Formula, Symmetry, System, Theory, Remark, Result, measured
PbZnS2, P4mm, under 3 GPa pressure, rev-vdW-DF2, doubtful, mean density of states in a window of roughly ±0.2 eV centred on E_F 0.139 states/eV per atom, -
ordered Mg0.25Zn0.75O, P3m1, "-1.5% (10-10) biaxial strain, out-of-plane dimension fixed", PBEsol, -, electron band mass 0.21 m_0, -
GaCuSe2, P4/mmm, "uniaxial ε_[001] = +3%, ε_⊥ = 0", PBEsol, doubtful, axial stress under uniaxial loading (tensile positive) 4.451 GPa, -
rutile SnO2, P42/mnm, "+1.5% biaxial strain in the (110) plane, other dimensions held", r2SCAN, -, softest optical mode frequency at q = 0 (negative if unstable) 137.8 cm-1, -
2H-CuScO2, P63/mmc, under biaxial strain of -2.4% in the (10-10) plane, r2SCAN, -, "E(ε) − E(0) 16.52 meV atom⁻¹; average in-plane normal stress (+ tensile, − compressive) -8.931 GPa", -
ordered PdGe0.25Si0.75, R3, -, PBEsol, -, E_form -0.44 eV per atom, -
ζ′-SnAu5, -, uniaxial strain ε = -1.5% along [1-100], PBE, -, calculated VBM–CBM gap 0.00 eV, "unstrained SnAu5 (R32): band gap = 0 eV (a metal, no gap)"
Sr2RuSnO6, C2/m, +2% biaxial strain in the (100) plane, LDA, -, mean density of states in a window of roughly ±0.2 eV centred on E_F 0.515 states/eV per atom; spin polarization near the Fermi level -95.96 %; maximum site-projected spin moment 1.220 μB, -
BiKO2, R-3m, -, BLYP, -, average volume per atom 18.6 Å³/atom, BiKO2 (C2/c): volume = 18.92 Å³/atom (diffraction)
Co3MgO4, P3m1, -, rigid-ion Morse (force field), not the ground state; without LO-TO splitting, highest-frequency Γ mode without LO–TO splitting 642 cm-1, -
Ni4Si3Ge, Pm, "-3.6% biaxial strain in the (010) plane, other dimensions held", MACE-MPA-0 (machine-learned potential), -, "E(ε) − E(0) 40.28 meV atom⁻¹; average in-plane normal stress (+ tensile, − compressive) -15.70 GPa", -
CaMgCd2Cl8, P2/m, +1.12% shear strain between [010] and [100], optB88-vdW, doubtful, reciprocal of the direction-averaged inverse hole effective mass 1.367 m_0, -
wurtzite GaSb, P63mc, -, r2SCAN, -, bulk modulus B_0 54 GPa, "GaSb (F-43m): bulk modulus = 56 GPa (polycrystal, 298 K)"
CeOTe, F-43m, -, PBEsol, -, average volume per atom 24.3 Å³/atom, -
Al3Ag3Ni, Cm, -, PET-OMat-S (machine-learned potential), -, softest optical mode frequency at q = 0 (negative if unstable) 68.43 cm-1, -
Sn2Ge5Pb, P3m1, -, PET-OMat-S (machine-learned potential), -, average volume per atom 29.3 Å³/atom, -
W2C, Pbcn, uniaxial strain ε = +1.6% along [001], PBEsol, without LO-TO splitting, highest-frequency Γ mode without LO–TO splitting 737 cm-1, -
ordered MoS0.5SeTe0.5, P3m1, -, vdW-DF-C09, -, average volume per atom 20.8 Å³/atom, -
bcc Fe, Im-3m, +0.75% uniaxial strain along [110], LDA, -, magnetization M 1.96 Bohr magnetons per atom, unstrained Fe (Im-3m): saturation moment per atom = 2.22 μB (from saturation magnetisation)
α-Ti, P63/mmc, -, PET-MAD-S 1.6 (machine-learned potential), -, bulk modulus B_0 98 GPa, bulk modulus = 106.4 GPa (300 K)
SnCuNi2, F-43m, under 4.5 GPa pressure, r2SCAN, -, calculated VBM–CBM gap 0.00 eV, -
Fe3SmBa2O7, Fmm2, -, PBE+U, -, lattice parameter a 7.841 angstrom; cell parameter along the b axis 8.119 angstrom; length of lattice vector c 23.73 angstrom, -
In4CuAg, I422, "uniaxial ε_[001] = +3%, ε_⊥ = 0", PET-MAD-S 1.6 (machine-learned potential), -, E(ε) − E(0) 4.807 meV atom⁻¹; axial stress under uniaxial loading (tensile positive) 2.350 GPa, -
Ti2N2O, Cmc21, -, HSEsol, -, calculated VBM–CBM gap 3.12 eV, -
CuGe3Te4, Cmmm, under 6 GPa pressure, PBE, -, lattice parameter a 8.009 angstrom; cell parameter along the b axis 11.38 angstrom; length of lattice vector c 4.029 angstrom; volumetric mass density 7.158 g/cm^3; mean nearest-neighbour (NN) spacing 2.804 angstrom; minimum first-shell distance around Cu 2.764 angstrom, -
GeZrO4, P-4m2, -, GW (G0W0@LDA), -, calculated minimum direct band gap 2.034 eV, -
TiPtSi, F-43m, -1.6% biaxial strain in the (001) plane, PBE, -, "E(ε) − E(0) 5.577 meV atom⁻¹; average in-plane normal stress (+ tensile, − compressive) -3.277 GPa", -
Mg4I5Br3, -, "sheet, +3% biaxial strain in its plane", PET-OMAD-S (machine-learned potential), -, "E(ε) − E(0) 9.357 meV atom⁻¹; average in-plane stress σ_2D (+ tensile, − compressive) 1.006 N/m", -
ordered Sc0.5In0.5N, R-3m, under biaxial strain of +2.4% in the (0001) plane, PBEsol, -, lattice parameter a 3.330 angstrom; length of lattice vector c 15.36 angstrom; volumetric mass density 6.344 g/cm^3; mean nearest-neighbour (NN) spacing 2.291 angstrom; minimum first-shell distance around Sc 2.272 angstrom; largest Sc–ligand distance in the first coordination shell 2.272 angstrom, -
ordered PbHf0.5Zr0.5O3, Fm-3m, -, SCAN, doubtful: it includes the strain energy of another functional's geometry, E_form -2.77 eV per atom, -
sulvanite-type NbCu3S4, -, -, PBEsol, -, lattice parameter a 5.426 angstrom; volumetric mass density 4.281 g/cm^3; mean nearest-neighbour (NN) spacing 2.316 angstrom, a = 5.501 Å (powder XRD)
ordered In0.5Ga0.5P0.5Sb0.5, Pmm2, under biaxial strain of -0.8% in the (001) plane, PBE, -, lattice parameter a 4.220 angstrom; cell parameter along the b axis 4.278 angstrom; length of lattice vector c 6.171 angstrom; volumetric mass density 5.027 g/cm^3; mean nearest-neighbour (NN) spacing 2.550 angstrom; minimum first-shell distance around In 2.600 angstrom, -